Calculated properties

formula & space group & case & functional & remark & result & experiment \\
\hline
V3Mn6AlGa2 & Immm & - & DFT (r2SCAN) & doubtful & mean distance from Al to its 8 nearest neighbours 2.621 Å & - \\
monoclinic Zn$_2$MgSSe$_2$ & Cm & - & PET-MAD-S 1.6 (machine-learned potential) & - & shear modulus (Hill average) 26.12 GPa; Young's modulus (Hill average) 68.40 GPa; Poisson's ratio (Hill average) 0.309; longitudinal speed of sound in a polycrystal 4.742 km/s; transverse speed of sound in a polycrystal 2.492 km/s; elastic Debye temperature 293.0 K & - \\
monoclinic ThAg$_2$K$_2$S$_4$ & C2/m & -0.8% uniaxial strain along [100] & DFT (PBEsol) & without LO-TO splitting & highest zone-center phonon 285 cm⁻¹ & - \\
BaAuGe2 & R-3m & - & AM05 & - & theoretical band gap 0.00 eV & - \\
orthorhombic yttrium dicarbide (YC$_2$) & Fmmm & - & hybrid DFT (HSE06) & - & density of states within about 0.4 eV of the Fermi level 0.226 states/eV per atom & - \\
tetragonal InCu$_2$W & P4/mmm & - & DFT (LDA) & - & formation energy 0.28 eV per atom & - \\
hexagonal AgSrSi & P6$_3$/mmc & - & WC & - & lowest optical phonon at the zone centre (negative if imaginary) 73.27 cm⁻¹ & - \\
hexagonal SnCrO$_2$ & P6$_3$/mmc & +1.5% biaxial strain in the (11-20) plane & r2SCAN+rVV10 & - & volume 13.4 Å³ per atom & - \\
trigonal Mg$_2$SrAsP & P$\bar{3}$m1 & 2 + 2 superlattice & DFT (LDA) & - & electron effective mass 0.38 electron masses & - \\
orthorhombic Bi$_2$ZnCaBa & Cmc2$_1$ & +1.5% biaxial strain in the (001) plane, other dimensions held & PET-OMAD-S+D3(BJ) (machine-learned potential) & - & energy relative to the unstrained cell 4.947 meV/atom; mean in-plane stress, positive in tension 1.657 GPa & - \\
tetragonal AgCsBr$_2$ & P4/mmm & - & PET-OMAD-S (machine-learned potential) & - & volume 35.3 Å³ per atom & AgCsBr2 (Cmcm): volume 33.86 Å³/atom (diffraction) \\
orthorhombic ordered Sn$_{0.5}$Si$_{0.5}$O$_2$ & Pmmm & - & DFT (r2SCAN) & - & theoretical band gap 2.63 eV & - \\
rhombohedral Mo$_2$VN$_3$ & R32 & - & DFT (r2SCAN) & - & volume 9.6 Å³ per atom & - \\
trigonal ordered Ga$_{0.5}$Al$_{0.5}$N & P3m1 & -1.2% biaxial strain in the (10-10) plane & hybrid DFT (HSE06) & - & theoretical smallest direct gap 4.330 eV & - \\
tetragonal Al$_3$Ga$_2$Zr & P$\bar{4}$m2 & - & TM & - & density of states within about 0.2 eV of the Fermi level 0.396 states/eV per atom & - \\
Hf3ZrMo2N6 & P-6m2 & - & MACE-MPA-0 (machine-learned potential) & - & shear modulus (Hill average) 112.3 GPa; Young's modulus (Hill average) 293.7 GPa; elastic constant C11 436.4 GPa; elastic constant C12 198.9 GPa; elastic constant C13 179.5 GPa; elastic constant C33 332.2 GPa & - \\
tetragonal Co$_2$CsP$_2$ & I4/mmm & - & SevenNet-0 (machine-learned potential) & without LO-TO splitting & highest zone-center phonon 348 cm⁻¹ & - \\
trigonal InNi$_9$Sb$_2$ & P$\bar{3}$m1 & - & DFT (r2SCAN) & - & formation energy -0.10 eV per atom & - \\
rhombohedral OsFrF$_6$ & R$\bar{3}$m & -2% biaxial strain in the (10-10) plane & hybrid DFT (HSE06) & - & lattice constant c 8.264 Å; density 5.386 g/cm³; mean distance to the nearest neighbour 2.047 Å; shortest distance from F to its first shell of neighbours 1.879 Å; longest distance from F to its first shell of neighbours 1.880 Å; strain normal to the (10-10) plane 1.641 % & - \\
In2AsP & P4/mmm & - & GFN1-xTB (tight binding) & - & highest zone-centre vibration of the computed cell 276.2 cm⁻¹; energy of mixing from InP and InAs in the Fm-3m structure -55.78 meV/atom & - \\
trigonal Al$_2$GaP$_3$ & P3m1 & -1.2% biaxial strain in the (0001) plane & DFT (PBEsol) & - & lowest optical phonon at the zone centre (negative if imaginary) 79.10 cm⁻¹; mean lattice thermal conductivity at 300 K 45.44 W/(m K); lattice thermal conductivity across the c axis at 300 K 50.97 W/(m K); lattice thermal conductivity along the c axis at 300 K 34.37 W/(m K); mean lattice thermal conductivity at 300 K with a single isotope of each element 46.58 W/(m K) & - \\
orthorhombic SnGa$_2$Sr$_3$Si & Imm2 & - & DFT (PBEsol) & - & lowest optical phonon at the zone centre (negative if imaginary) 57.22 cm⁻¹ & - \\
cubic IrNbTa$_2$ & Fm$\bar{3}$m & - & mBEEF & - & theoretical band gap 0.00 eV & - \\
tetragonal lanthanum orthoarsenate (LaAsO$_4$) & I4$_1$/amd & on the lattice of InAsO4 & DFT (r2SCAN) & - & mean distance to the nearest neighbour 1.725 Å; mean distance from the La site to its 8 nearest neighbours 2.329 Å & - \\
rhombohedral PbGe$_2$Si$_7$ & R3m & - & DFT (PBEsol) & doubtful; metallic, and in good metals electrons carry most of the heat; the lattice part leaves out scattering by electrons, so may be too high & lattice thermal conductivity along the c axis at 300 K 1.900 W/(m K) & - \\
triclinic H$_3$BOF$_4$ & P$\bar{1}$ & at 4.5 GPa & HSE06+D3(BJ) & without LO-TO splitting & highest zone-center phonon 3341 cm⁻¹ & - \\
rhombohedral In$_4$BAs$_3$Sb$_2$ & R3m & - & HISS & - & theoretical band gap 0.00 eV & - \\
tetragonal ZnSc$_2$Zr$_3$ & P4/mmm & - & BEEF-vdW & without LO-TO splitting & highest zone-center phonon 187 cm⁻¹ & - \\
tetragonal InGa$_3$Ba & I4mm & - & HISS & - & density of states within about 0.2 eV of the Fermi level 0.226 states/eV per atom & - \\
tetragonal Ca$_3$SbBrCl$_2$ & P4/mmm & - & G0W0+BSE & - & refractive index at 589 nm with excitons 2.117 & - \\
tetragonal ZnMgGeS$_4$ & I$\bar{4}$ & -1.2% uniaxial strain along [110] & DFT (PBEsol) & - & theoretical smallest direct gap 2.296 eV & - \\
orthorhombic PdP$_2$O$_6$ & Pmna & +3% uniaxial strain along [100] & MACE-MPA-0 (machine-learned potential) & - & energy relative to the unstrained cell 3.914 meV/atom; uniaxial stress, positive in tension 2.799 GPa & - \\